Computed values

beta-CuCNS (P63mc, No. 186) (-2.4% uniaxial strain along [1-100], other dimensions held) was studied in r2SCAN0, where its computed smallest direct gap equals 4.576 eV. Measurements on CuCNS (rhombohedral beta-CuCNS, R3m) find a smallest direct gap of 3.84 eV (film, UV-vis absorption).
Within mTASK, lead hafnate (Ima2, No. 46) (+4.5% shear strain between [001] and [010]) is found to have a computed smallest direct gap of 3.784 eV. In the lab, unstrained PbHfO3 (perovskite, Pbam) shows a band gap of 3.4 eV (optical measurement).
Cr2GaNaO8 (C2/m, No. 12) was studied in PBEsol (remark: doubtful), where its harmonic mean of the directional hole effective masses equals 2.072 mₑ.
AgSc4AlSe8 (P-42m) (-2.4% uniaxial strain along [100]) was studied in HSE06, where its computed band gap equals 2.6 eV.
InPd2Pt3 (Fddd, No. 70) was studied in r²SCAN, where its a-axis lattice constant equals 5.687 angstrom, its cell parameter along the b axis equals 7.894 angstrom, its cell parameter along the c axis equals 16.90 angstrom, its D_calc equals 15.99 g cm⁻³, its average nearest-neighbor distance equals 2.775 angstrom and its shortest bond length from Pt to its first coordination sphere equals 2.759 angstrom.
Au7PtTi (Imm2, No. 44) was studied in SG4 (remark: doubtful: it relaxed to a cell whose proportions differ from the given one's by over 8%), where its atomic volume equals 17 Å3/atom.
Within vdW-DF2, CdCuLaAs2 (P3m1, No. 156) is found to have an elastic stiffness coefficient c33 of 70.72 GPa, an elastic stiffness coefficient c44 of 11.96 GPa and a Hill-averaged Poisson ratio of 0.293.
Mg2PbO4 (C2/m) was studied in LDA (remark: doubtful), where its harmonic mean of the directional hole effective masses equals 2.482 mₑ.
BaPdRhGe2 (C2) was studied in r²SCAN, where its DOS within ~0.4 eV of EF equals 0.541 states/eV per atom and its ΔE vs. I-4m2 order equals -12.50 meV/atom.
Within PBEsol, TaNb2Co8Al (R3m) (+1% uniaxial strain along [0001], other dimensions held) is found to have a DOS within ~0.4 eV of EF of 1.350 states/eV per atom, a spin polarization near the Fermi level of -1.79 %, a maximum local spin moment of 0.049 μB, a strain energy of 1.447 meV/atom and a σ_uniaxial (tensile > 0) of 4.079 GPa.
rubidium dibromoiodide (R-3m, No. 166) (-1.2% uniaxial strain along [0001]) was studied in CHGNet 0.3.0+D3(BJ) (machine-learned potential), where its atomic volume equals 51 Å3/atom.
Within EAM (force field), Mo5Ti3 (Cmmm, No. 65) is found to have an atomic volume of 16 Å3/atom.
ordered Cd0.25Zn0.75O (P-4m2, No. 115) (-2.25% biaxial strain in the (001) plane) was studied in PBEsol, where its atomic volume equals 13 Å3/atom.
Within rVV10, GeH2ClI (Pna21, No. 33) is found to have a computed band gap of 2.9 eV.
PdF2-type NiF2 (Pa-3) was studied in r²SCAN, where its atomic volume equals 10 Å3/atom. Experiment gives NiF2 (P42/mnm) a volume of 11.12 Å³/atom (diffraction).
Within PET-MAD-S 1.6+D3(BJ) (machine-learned potential), HgZn2MgSe4 (I-4, No. 82) is found to have an elastic stiffness coefficient c44 of 30.38 GPa, a Hill-averaged Poisson ratio of 0.329, an isotropic aggregate VP of 3.860 km/s, a transverse elastic wave velocity in the polycrystal of 1.948 km/s and a θD^el of 223.0 K.
WZn12 (Im-3) was studied in PET-OMat-S (machine-learned potential), where its bulk elastic modulus equals 81 GPa.
Within LDA, La2Fe4RhB4 (Fmmm) (remark: doubtful: it includes the strain energy of another functional's geometry) is found to have a ΔHf of -0.5 eV per atom.
Within r2SCAN+D3(BJ), Cl (Cmce) (at 3 GPa) is found to have an atomic volume of 22 Å3/atom. In the lab, Cl (Cmce) at ambient pressure shows a volume of 27.89 Å³/atom (55 K, diffraction).
Sn2Te3 (R-3m, No. 166) (+3.6% biaxial strain in the (0001) plane) was studied in r2SCAN+rVV10 (remark: doubtful), where its strain energy equals 12.43 meV/atom.
Within LDA, Al2Cd2MgCa (P-3m1, No. 164) (remark: doubtful: it includes the strain energy of another functional's geometry) is found to have a ΔHf of -0.2 eV per atom.
Within PBEsol, L12 PtFe3 (+0.5% biaxial strain in the (111) plane) is found to have a DOS within ~0.2 eV of EF of 1.113 states/eV per atom, an average Fermi velocity of 3.172 10⁵ m/s, a spin polarization near the Fermi level of -48.78 %, a maximum local spin moment of 2.703 μB, a strain energy of 0.448 meV/atom and an average of the two in-plane principal stresses (tension taken as positive) of 1.669 GPa. Experiment gives unstrained PtFe3 (Pm-3m) an ordered moment of 2.7 μB (for Fe).
Within HSE06, Fe7MnTa4Hf4 (P-43m, No. 215) is found to have a magnetization M of 0.2 Bohr magnetons per atom.
zinc cyanamide (R-3m, No. 166) was studied in HSE12, where its onset of the high-absorption region (α ≥ 10/μm) equals 5.824 eV, its reflectance (589 nm) equals 12.49 %, its refractive index at 589 nm equals 2.093, its k at 589 nm equals 0.000, its refractive index at 193 nm equals 3.049 and its k at 193 nm equals 1.435.
Within r²SCAN, In2AlP3 (C2/m) is found to have a shortest bond length from P to its first coordination sphere of 2.299 angstrom and a maximum distance from P to its first-shell neighbors of 2.786 angstrom.
Within GW (G0W0 from HSE06), ordered Cd0.75Hg0.25Te (Pmm2, No. 25) is found to have a computed band gap of 1.2 eV. In experiments on Cd0.75Hg0.25Te (alloy, F-43m), the optical gap is 1.15 eV (film, electrodeposited as x = 0.72, annealed at 300 C with Hg loss, optical absorption).
Within SOGGA, Ti2Hf4SiGe3 (Amm2, No. 38) is found to have a computed band gap of 0.0 eV.
Ba3N (Cmme) was studied in HSE06 (remark: without LO-TO splitting), where its highest optical phonon frequency at Γ equals 421 1/cm.
Within rVV10, Co3NiPt2 (C2/m, No. 12) is found to have a DOS within ~0.2 eV of EF of 1.147 states/eV per atom, a spin polarization near the Fermi level of -68.50 % and a maximum local spin moment of 1.808 μB.
Hf2Se3 (R-3, No. 148) was studied in rVV10, where its DOS within ~0.2 eV of EF equals 0.401 states/eV per atom.
Within r2SCAN+D3(BJ), C6Cl2N2S4 (P21/c, No. 14) is found to have an electron effective mass of 1.49 mₑ.
Fe6Co2MnNi (P4mm) was studied in r²SCAN, where its magnetization M equals 2.4 Bohr magnetons per atom.